C12H16Cl4N2O6Pt [P-1], at 2 GPa | PET-MAD-S 1.6+D3(BJ) (machine-learned potential) | volume per atom 9.9 Å³ per atom; vs experiment: C12H16Cl4N2O6Pt (P-1) at ambient pressure: volume = 11.36 Å³/atom (173 K, diffraction)
iridium dioxide (IrO₂) [Pa3̄] | GGA-PBEsol | volume per atom 9.6 Å³ per atom; vs experiment: IrO2 (P42/mnm): volume = 10.68 Å³/atom (diffraction)
GaCd₂AgTe₄ [Pm] | LAK | volume per atom 35.6 Å³ per atom
InAgPd₂Sc₄ [R3̄m], under biaxial strain of -0.5% in the (112̄0) plane | PET-OMat-S (machine-learned potential) | volume per atom 19.7 Å³ per atom
silicon dioxide (SiO₂) [Ia3̄d] | r²SCAN | volume per atom 17.2 Å³ per atom; vs experiment: SiO2 (P3221): volume = 12.56 Å³/atom (diffraction)
vacancy-ordered double perovskite Rb₂SeBr₆ [Fm3̄m], ε_[111] = +2.4%, uniaxial | GGA-PBEsol | volume per atom 32.3 Å³ per atom
ZnTiF6 [Fm-3m] | vdW-DF2 | volume per atom 15.6 Å³ per atom
GaNiPdTi [F4̄3m] | DFT-LDA | volume per atom 13.2 Å³ per atom